First-principles data

1. fluorite-type PtGa2 [Fm-3m]: DFT-r2SCAN electron-phonon resistivity at 300 K 11.1 μΩ·cm; vs lab value: resistivity 19.05 μΩ cm (single crystal, 293 K, four-probe)
2. Cu2 Ni1 W1 [P4mm, tetragonal]: DFT-PBEsol incompressibility 216 GPa
3. Hf1 Se5 Sn2 Te1 [Cm, monoclinic], cell parameters taken from HfPt2Se5Te: r²SCAN+rVV10 average nearest-neighbor distance 2.666 Å, average Sn-site bond length (6 nearest neighbors) 2.701 Å
4. As4 Cd1 In2 Sn1 [I-42m, tetragonal]: PET-OMAD-S (machine-learned potential) lowest ω_opt(Γ) (< 0 if imaginary) 50.12 cm-1, orientation-averaged phonon thermal conductivity at 300 K 11.33 W/m-K, lattice contribution to the thermal conductivity normal to the c axis at 300 K 11.36 W/m-K, lattice thermal conductivity in the c direction at 300 K 11.28 W/m-K, isotropic average of the lattice thermal conductivity tensor at 300 K in the absence of isotopic disorder 11.48 W/m-K
5. As1 Sb1 Sr2 Zn1 [P21/m, monoclinic]: DFT-PBEsol ΔHf -0.86 eV atom⁻¹
6. Ba2 Ca1 La1 Sb2 [P-4m2, tetragonal]: r²SCAN-L (remark: doubtful: the average over energy may be far from the value at the Fermi level itself, and can even change the other way) electronic DOS in a window of about ±0.2 eV centered on the Fermi energy 1.489 states/eV per atom
7. Hf1 Ni1 Si4 Ti2 [Pm, monoclinic]: mBEEF theoretical electronic band gap 0.00 eV
8. Nb1 Ta5 Ti2 [I4/mmm, tetragonal]: DFT-HSE06 electronic DOS in a window of about ±0.2 eV centered on the Fermi energy 1.283 states/eV per atom
9. Li1 Sb1 Sr1 [P-6m2, hexagonal]: DFT-PBEsol c13 9.47 GPa, c33 72.35 GPa, c44 16.18 GPa, polycrystalline Poisson's ratio ν (Hill average) 0.215, polycrystalline longitudinal sound velocity 3.930 km/s, S-wave velocity of the polycrystalline material 2.369 km/s
10. Br4 I2 Nb1 O2 Ta1 [Cm, monoclinic]: SevenNet-0+D3(BJ) (machine-learned potential) average volume per atom 27.4 A^3/atom
11. La1 O8 Sc1 Ta2 [C2, monoclinic]: LAK theoretical electronic band gap 4.38 eV
12. Al1 In1 N2 [I-42d, tetragonal], -1% strain applied along the [001] axis: revPBE0 theoretical Eg^dir 3.227 eV; vs lab value: Al0.5In0.5N (alloy, wurtzite, P63mc): optical gap 2.56 eV (film, sputtered on sapphire, degenerate n-type 10^20-10^21 cm-3, Burstein-Moss shifted)
13. Cs2 Te1 [Fm-3m, cubic]: DFT-HSE06 theoretical Eg^dir 2.992 eV; vs lab value: Cs2 Te1 (Pnma): band gap 3.3 eV
14. Ge1 Hf1 O4 [Cmmm, orthorhombic]: DFT-r2SCAN ΔHf -2.80 eV atom⁻¹
15. Cl6 Ge1 Sr1 [Fm-3m, cubic]: DFT-HSE06 incompressibility 24 GPa
16. B4 N3 P1 [Pm, monoclinic]: r²SCAN0 theoretical electronic band gap 2.62 eV
17. Ba2 Bi2 O2 S3 [C2/m, monoclinic], -2.25% (100) biaxial strain: DFT-PBEsol E_strain 6.075 meV per atom, mean biaxial stress (tension positive) -1.872 GPa
18. Ga2 Ge1 Rh2 [P-3m1, trigonal]: SevenNet-0 (machine-learned potential) c44 18.66 GPa, polycrystalline Poisson's ratio ν (Hill average) 0.450, polycrystalline longitudinal sound velocity 4.481 km/s, S-wave velocity of the polycrystalline material 1.346 km/s, θD from elastic constants 180.9 K
19. ringwoodite (Mg2SiO4), -1.5% strain applied along the [111] axis: DFT-PBEsol lowest ω_opt(Γ) (< 0 if imaginary) 202.3 cm-1, orientation-averaged phonon thermal conductivity at 300 K 33.92 W/m-K, lattice contribution to the thermal conductivity normal to the c axis at 300 K 33.70 W/m-K, lattice thermal conductivity in the c direction at 300 K 34.38 W/m-K, isotropic average of the lattice thermal conductivity tensor at 300 K in the absence of isotopic disorder 34.98 W/m-K; vs lab value: unstrained Mg2SiO4 (forsterite, Pnma): thermal conductivity 3.3 W/(m K) (ceramic), thermal conductivity 0.034 W/(cm K) (ceramic), thermal conductivity 5.15 W/(m K) (295 K)
20. Al1 As4 In4 Sb1 [R3m, rhombohedral]: DFT-r2SCAN average volume per atom 28.7 A^3/atom
21. Lu1 Nb1 O4 [P4/nbm, tetragonal]: r²SCAN+D3(BJ)-ATM (remark: without LO-TO splitting) highest-frequency Γ mode without LO–TO splitting 789 cm-1
22. Al4 N3 P1 [Cm, monoclinic], [010], [100] shear strain component = +2.25%: DFT-r2SCAN lowest ω_opt(Γ) (< 0 if imaginary) 159.8 cm-1
23. In1 Ta3 [Pm-3n, cubic]: r²SCAN+SOC average volume per atom 18.6 A^3/atom
24. MgRh2In [Fm-3m], on the lattice of MgNi2In: r²SCAN+rVV10 electronic DOS in a window of about ±0.2 eV centered on the Fermi energy 0.281 states/eV per atom, Fermi-surface average of vF 7.974 10⁵ m/s, directionally averaged bare plasma frequency 5.996 eV, directionally averaged resistivity–mean free path product 11.87 10⁻¹⁶ Ω m²
25. Cu1 Mg2 Zr1 [I4/mmm, tetragonal]: DFT-HSE06 ΔHf -0.07 eV atom⁻¹
26. Ca1 Cu2 Sc1 Sn2 [P-3m1, trigonal]: MACE-MPA-0 (machine-learned potential) c44 29.63 GPa, polycrystalline Poisson's ratio ν (Hill average) 0.249, polycrystalline longitudinal sound velocity 4.230 km/s, S-wave velocity of the polycrystalline material 2.445 km/s, θD from elastic constants 289.5 K
27. Ru2 Sb1 Zr1 [P4/mmm, tetragonal]: DFT-PBEsol average volume per atom 16.5 A^3/atom
28. Cd4 S5 Te2 Zn3 [R3m, rhombohedral], -0.5% (0001) biaxial strain: PET-OMat-S+D3(BJ) (machine-learned potential) E_strain 0.334 meV per atom, mean biaxial stress (tension positive) -0.433 GPa
29. Ge1 Hf4 In1 N2 [P-6m2, hexagonal]: PET-OMat-S (machine-learned potential) average volume per atom 16.2 A^3/atom
30. Ga1 La3 Zn2 [P4/mmm, tetragonal], ε_biax = +1.5% in the (100) plane, all other strains zero: DFT-r2SCAN lowest ω_opt(Γ) (< 0 if imaginary) 55.64 cm-1
31. In2 P1 Sb1 [R3m, rhombohedral]: DFT-r2SCAN length of lattice vector a 4.404 Å, c-axis lattice parameter 43.32 Å, D_calc 5.236 g/cm^3, average nearest-neighbor distance 2.650 Å
32. Be4 Cd1 S8 Zn3 [P3m1, trigonal]: HLE16 electron effective mass 0.70 mₑ